* Zr3AsTe3 (space group P63/m): r2SCAN+rVV10 ΔHf -1.14 eV/atom
* KCu4As2 (space group R-3m), wavelength: 633, thickness: 10: r2SCAN+rVV10, for the best-conducting or the mean polarisation energy of the first plasmon for the polarisation of highest conductivity or averaged over polarisations 1.47 eV
* ZnNdAsO (space group P4/nmm): DFT-r2SCAN volume 18.4 Å³/atom
* PtIrP (space group F-43m): isotropic Eliashberg theory in r2SCAN superconducting critical temperature Tc (isotropic Migdal–Eliashberg, r2SCAN) 7.6 K
* Zr6Ti4Sb7 (space group P-31m): DFT-r2SCAN (remark: the magnetic order is undecided) magnetic moment 0.00 μB/atom
* V2ZrH6 (space group I4/mmm), no spin: DFT-r2SCAN ΔHf -0.35 eV/atom
* NiSrN (space group P4/mmm): DFT-r2SCAN ΔHf -0.64 eV/atom
* Zn2BeK3Sb3 (space group P-62m): DFT-r2SCAN mass density 3.80 g/cm^3, cohesive energy (E_coh) 2.34 eV/atom
* Na2Mo2O7 (sodium dimolybdate) (space group Cmce): r2SCAN+rVV10 ΔHf -2.22 eV/atom [measured: formation enthalpy = -2245.1 kJ/mol (298 K)]
* In2BeMgTe5 (space group P1): DFT-r2SCAN mass density 5.03 g/cm^3, energy above the convex hull of competing phases 30 meV atom⁻¹
* BeRb2Se2 (space group Ibam): perturbation theory for the dielectric response (r2SCAN) optical dielectric constant entering the Fröhlich polaron model 3.81
* In4Te4SeS (space group P3m1): r2SCAN+rVV10 ΔHf -0.48 eV/atom
* Mg2SrRaSe4 (space group Cm): r2SCAN+rVV10 ΔHf -1.85 eV/atom
* ZrK2S2F2 (space group C2/m): the Bethe-Salpeter equation (on r2SCAN's bands) S1 exciton binding energy (BSE) 0.877 eV, energy separation from S1 to the first bright excitonic state 0.000 meV, E(first non-dark singlet) − E(S1) 0.000 meV, total oscillator strength of the lowest bright exciton 1.71 per nm³, lowest bright exciton oscillator strength for optimally polarised light 5.1 per nm³, energy of the lowest singlet exciton relative to the lowest triplet 132.8 meV
* BaCeAs2 (space group P63/mmc): r2SCAN+rVV10 mass density 5.82 g/cm^3, energy above the convex hull of competing phases 26 meV atom⁻¹, cohesive energy (E_coh) 4.66 eV/atom
* Zr5Pb3Po (space group P63/mcm): DFT-PBEsol magnetic moment 0.00 μB/atom
* anti-K2NiF4-type K4OBr2: r2SCAN+rVV10, from the elastic constants longitudinal sound velocity vl (polycrystalline average) 3.56 km/s, vt (polycrystal) 1.94 km/s, Debye characteristic temperature from elastic data 201 K
* La2O2(CO3) (lanthanum oxycarbonate) (space group Cmcm): r2SCAN+D4 mass density 5.37 g/cm^3, energy above the convex hull of competing phases 22 meV atom⁻¹
* Lu2Cu2HgSe5 (space group R3m): DFT-HSE06 ΔHf -1.15 eV/atom
* Tc2MoGe (space group Fm-3m), at: X: PBEsol, harmonic lowest zone-centre optic phonon wavenumber calculated with PBEsol (negative when imaginary) 134 cm^-1, highest Γ-point phonon frequency without LO-TO splitting (PBEsol) 244 cm^-1, minimum phonon wavenumber over wave vectors that double the unit cell (DFT-PBEsol, negative when imaginary) -41 cm^-1, most negative imaginary-mode wavenumber calculated with the PBEsol functional (0 if none) -41 cm^-1, maximum lattice vibrational frequency at the PBEsol level 266 cm^-1, lowest phonon frequency at the X point (PBEsol, negative values indicate imaginary frequencies) -41 cm^-1
* Cd7Au6F2 (space group Immm): r2SCAN+rVV10 ΔHf -0.61 eV/atom
* InOCl (indium oxychloride) (space group Pmmn): r2SCAN+rVV10, averaged at 300 K average hole effective mass 1.70 m₀
* ThOSe (thorium oxyselenide) (space group P4/nmm): DFT-r2SCAN magnetic moment 0.00 μB/atom
* CsZnCl3 (space group Amm2): a switching path (energies and Berry phases in r2SCAN+rVV10) intrinsic ferroelectric switching field Esw 35.0 MV/cm
* LaScO3 (lanthanum scandate) (space group R3c): r2SCAN with independent particles and HSE06's gap, at 589 nm index of refraction at 589 nm 2.10 [measured: LaScO3 (Pnma): refractive index = 2.11 (film, ellipsometry at 400 nm)]
* AsOBr (space group P2_1/c): r2SCAN+D4 ΔHf -0.93 eV/atom
* NbO3CN (space group C2): r2SCAN+rVV10 magnetic moment 0.00 μB/atom
* NaCs2AsO4 (space group P2_1/m): r2SCAN, of the electrons alone, at long wavelengths refractive index n 1.659, birefringence Δn 0.014
* YInAl2 (space group P4/mmm): DFT-PBE mass density 5.04 g/cm^3, energy above the convex hull of competing phases 57 meV atom⁻¹, cohesive energy (E_coh) 3.72 eV/atom, DOS at EF 0.41 per eV per atom
* Pb2OBr2 (space group Ibam): r2SCAN+rVV10 ΔHf -1.18 eV/atom [measured: Pb2OBr2 (phase not stated): formation enthalpy = -511.7 kJ/mol (298 K)]
* YAsPoTe3 (space group P4mm): r2SCAN+D4 mass density 7.02 g/cm^3, energy above the convex hull of competing phases 88 meV atom⁻¹, DOS at EF 0.24 per eV per atom
* V2H (divanadium hydride) (space group I4_1/amd): DFT-r2SCAN highest zone-centre vibrational wavenumber excluding the longitudinal-optical (LO) shift 1916 cm^-1, minimum optical vibrational frequency 208 cm^-1, frequency of H vibrating in phase with its periodic images 1140 cm^-1